Calculated properties

LiIrNiGa (space group Imm2); HSE06; calculated band gap Eg: 0.00 eV
CoAl2 (space group Fm-3m); SCAN+rVV10; near-Fermi-level density of states (DOS, window half-width ≈ 0.2 eV): 0.584 states/eV per atom; mean Fermi velocity ⟨vF⟩: 6.028 10⁵ m/s
Y2Ru3Ni (space group R-3m); M06-SX; calculated band gap Eg: 0.00 eV
BaSr3S4 (space group P4/mmm), at 2 GPa; r2SCAN0; calculated band gap Eg: 4.14 eV
ordered Sn0.1875Si0.3125Ge0.5 (space group R3m); SG4 (remark: doubtful: it includes the strain energy of another functional's geometry); formation energy: 0.08 eV atom⁻¹
1T-titanium disulfide, +2% [11-20] uniaxial strain; LDA; near-Fermi-level density of states (DOS, window half-width ≈ 0.2 eV): 0.228 states/eV per atom; mean Fermi velocity ⟨vF⟩: 3.629 10⁵ m/s; total energy per atom referenced to zero strain: 2.978 meV atom⁻¹; σ_uniaxial (tensile > 0): 2.800 GPa
BaMgCu2P2 (space group P-3m1); PET-MAD-S 1.6 (machine-learned potential); formation energy: -0.72 eV atom⁻¹
ordered Sn0.25Si0.75O2 (space group Immm); PBEsol; aggregate shear-wave velocity VS: 5.384 km s⁻¹; Debye characteristic temperature from elastic data: 858.5 K
ScTi2Zn6 (space group P6/mmm); r²SCAN; mean atomic volume: 15.5 Å3/atom
B3 aluminum phosphide, biaxial ε∥ = -0.8%, (111) plane; LDA; calculated band gap Eg: 1.36 eV; vs expt.: unstrained AlP (zinc blende, F-43m): band gap 2.43 eV (298 K)
Ta2Ru3VN6 (space group P-6m2), in the unit cell of Ta2Nb3VN6; PBEsol; near-Fermi-level density of states (DOS, window half-width ≈ 0.4 eV): 0.797 states/eV per atom
TaWNi (space group Ima2); EAM (force field); incompressibility: 228 GPa
GePb2 (space group P3m1); r²SCAN; frequency of the lowest Γ-point optical mode (negative values denote imaginary frequencies): 14.14 cm^-1
Sc3Co6CdIn2 (space group C2/m); PET-OMat-S (machine-learned potential); modulus of rigidity (Hill average): 54.79 GPa; Hill-averaged Young's modulus: 143.4 GPa; maximum zone-centre phonon frequency ω_max of the modelled cell: 252.2 cm^-1; E_mix (ref. ScCo2In and ScCo2Cd, both P4/mmm): 0.098 meV atom⁻¹; Poisson's ratio (Voigt–Reuss–Hill average): 0.308; polycrystalline P-wave velocity: 5.072 km s⁻¹
Sn2PtS3Se3 (space group P3m1), +2.4% uniaxial strain along [0001], other dimensions held; HISS; calculated band gap Eg: 1.20 eV
BaZnO2 (space group Cmcm), +3% biaxial strain in the (010) plane; r²SCAN; mean atomic volume: 16.1 Å3/atom; vs expt.: unstrained BaZnO2 (P3121): volume 16.84 Å³/atom (diffraction)